Calculated properties

Q: What does SevenNet-l3i5 (machine-learned potential) give for Sr2AlNbO6 (P4/mmm)?
A: The Voigt–Reuss–Hill shear modulus is 97.06 GPa, the Young's modulus (Voigt–Reuss–Hill average) is 242.6 GPa, the elastic stiffness c11 is 324.0 GPa, the elastic stiffness c12 is 101.0 GPa, the elastic stiffness c13 is 97.84 GPa and the elastic stiffness c33 is 231.7 GPa.

Q: What does r2SCAN give for ordered Hf0.5Zr0.5O2 (Pmmn) (-1.5% biaxial strain in the (001) plane)?
A: The strain-induced change in total energy is 10.08 meV atom⁻¹ and the average in-plane stress (σxx + σyy)/2 (tensile > 0) is -9.511 GPa.

Task: estimate the PBEsol result for AgAl (R-3m).
Answer: ρλ along the c-axis 11.85 10⁻¹⁶ Ω m²

Task: estimate the PBE result for Ir3PdFe3 (R3).
Answer: electronic DOS in a window of about ±0.2 eV centered on the Fermi energy 1.223 states/eV per atom, spin polarization P close to the Fermi level -2.42 % and max. atomic spin moment ms 2.533 μ_B

Task: estimate the MACE-MPA-0 (machine-learned potential) result for Ru3IrO8 (Cmmm).
Answer: volume 11.0 A^3/atom

Task: estimate the rev-vdW-DF2 result for MoCrS2Se2 (P3m1) (-2.4% biaxial strain in the (0001) plane).
Answer: computed Eg 0.42 eV

Q: What does r²SCAN+rVV10 give for Y2TiSiO7 (Cm)?
A: The volume is 13.7 A^3/atom.

Task: estimate the PBEsol result for cubic SrTiO3 (Pm-3m) (+0.75% biaxial strain in the (111) plane) (remark: without LO-TO splitting).
Answer: ω_max(Γ) 526 cm^-1
When unstrained SrTiO3 (cubic perovskite, Pm-3m) is measured, the highest zone-centre phonon is 546.1 cm⁻¹ (single crystal, 300 K, FTIR reflectivity).